Calculated properties

Compound	Symmetry	Case	measured	Functional	Remark	Result
K2AgSbO4	I-4	-2% biaxial strain in the (001) plane	-	r2SCAN+SOC	-	V/N 18 Å³ per atom
stannite-type Cu2ZnSnS4	-	-	Cu2ZnSnS4 (I-4): highest zone-centre phonon 352 cm⁻¹ (single crystal, polarised Raman scattering)	r2SCAN	without LO-TO splitting	ω_max(Γ) 349 cm-1